DFT results

Crystal & Symmetry & Functional & Average volume per atom [Å3/atom] & experimental value \\
\hline
tetragonal tungsten monoboride & - & DFT-PBE & 10 & volume = 10.27 Å³/atom (diffraction) \\
GeSc2Se2Te2 & Imm2 & DFT-PBEsol & 25 & - \\
AlGa3In2As3P3 & P1 & DFT-PBE & 24 & - \\
SiSe2 (silicon diselenide) & Ibam & PBE+D3(BJ) & 27 & volume = 28.25 Å³/atom (diffraction) \\
SnGe3Se2Te2 & Pm & SevenNet-l3i5 (machine-learned potential) & 27 & - \\
Ti3HfO8 & I-42m & PET-OMAD-S (machine-learned potential) & 10 & - \\
zinc-blende GaP & F-43m & WC & 21 & volume = 20.24 Å³/atom (diffraction) \\
beta-Si3N4 & P63/m & PET-OMat-S+D3(BJ) (machine-learned potential) & 10 & volume = 10.39 Å³/atom (200 K, diffraction) \\
In4As3N & Pm-3m & PET-OMAD-S (machine-learned potential) & 20 & - \\
Ga2TlLa3Mg3 & P-6 & DFT-PBE & 27 & - \\
SnCd2Se2Te & P-3m1 & DFT-PBEsol & 25 & - \\
TeO2 (tellurium dioxide) & P43212 & PBE+D3 & 15 & volume = 14.70 Å³/atom (diffraction) \\
Al4InN5 & C2/m & MACE-MPA-0+D3(BJ) (machine-learned potential) & 9 & - \\
Ni2Pt2CoMn3 & C2/m & DFT-PBEsol & 13 & - \\
BiPt2Lu2Sb & R3m & PET-OMAD-S (machine-learned potential) & 23 & - \\
Ba2ZrSnO6 & P4/mmm & MACE-MPA-0 (machine-learned potential) & 15 & - \\
TaVMo8Ge3Si3 & C2 & PET-OMat-S (machine-learned potential) & 15 & - \\
SiS2 & Pa-3 & revPBE & 16 & SiS2 (I-42d): volume = 21.34 Å³/atom (diffraction) \\
MoWS3Te & Pmn21 & PBE+D3(BJ) & 19 & - \\
B2 HgLa & - & PET-OMAD-S (machine-learned potential) & 28 & volume = 28.85 Å³/atom (diffraction) \\
La2MnCoSn2 & P-4m2 & MACE-MPA-0 (machine-learned potential) & 25 & - \\
MoPO5 & P4/n & DFT-r2SCAN & 12 & MoPO5 (Cc): volume = 12.23 Å³/atom (300 K, diffraction) \\
TaGe2 (tantalum digermanide) & Fddd & PET-MAD-S 1.6 (machine-learned potential) & 16 & TaGe2 (P6222): volume = 15.79 Å³/atom (diffraction) \\
GaInCdSe4 & I-4 & MACE-MPA-0+D3(BJ) (machine-learned potential) & 27 & - \\